{"formula": "gamma′-AlNi3", "sg": "Pm-3m", "case": "under biaxial strain of +2.4% in the (110) plane", "xc": "DFT-r2SCAN", "density ρ [g/cc]": 7.433, "average nearest-neighbour interatomic distance [angstrom]": 2.461, "distance from nickel to the closest atom in its first coordination shell [angstrom]": 2.461, "first-shell Ni bond distance (max.) [angstrom]": 2.553, "lattice strain Δd/d_0 of the (110) planes [%]": -1.316, "measured": "unstrained AlNi3 (Pm-3m): density = 7.5 g/cm³"}
{"formula": "WC-type NTa", "case": "under biaxial strain of +0.75% in the (10-10) plane", "xc": "DFT-HSE06", "average volume per atom [Å³/atom]": 10.8, "measured": "unstrained NTa (P-6m2): volume = 10.78 Å³/atom (diffraction)"}
{"formula": "tetragonal Nb3Te2", "sg": "I4/mmm", "case": "under biaxial strain of -1% in the (001) plane", "xc": "r²SCAN+D3(BJ)", "average volume per atom [Å³/atom]": 22.0}
{"formula": "monoclinic HV2", "sg": "C2/m", "xc": "DFT-PBEsol", "electron-phonon coupling constant λ": 0.600, "electronic mean free path ℓ at 300 K [nm]": 4.070}
{"formula": "tetragonal ordered Ta0.5Nb0.5W3", "sg": "P4/mmm", "xc": "PET-OMat-S (machine-learned potential)", "remark": "without LO-TO splitting", "highest-frequency Γ mode without LO–TO splitting [cm^-1]": 249}
{"formula": "orthorhombic ordered Ga0.25Al0.75Sb0.5As0.5", "sg": "Pmm2", "xc": "DFT-r2SCAN", "density ρ [g/cc]": 4.347, "average nearest-neighbour interatomic distance [angstrom]": 2.533, "length of lattice vector a [angstrom]": 4.189, "unit cell dimension b [angstrom]": 8.380, "unit-cell parameter c [angstrom]": 5.921, "mean nearest-neighbour (NN) distance of arsenic for a coordination number of 4 [angstrom]": 2.503}
{"formula": "hexagonal CMo2Si", "sg": "P63/mmc", "case": "at the lattice parameters of Ti2CSi", "xc": "HSE12", "remark": "without LO-TO splitting", "highest-frequency Γ mode without LO–TO splitting [cm^-1]": 617}
{"formula": "Rb2Li2ZrTe4", "sg": "C222", "xc": "DFT-r2SCAN", "ΔE_f [eV atom⁻¹]": -1.23}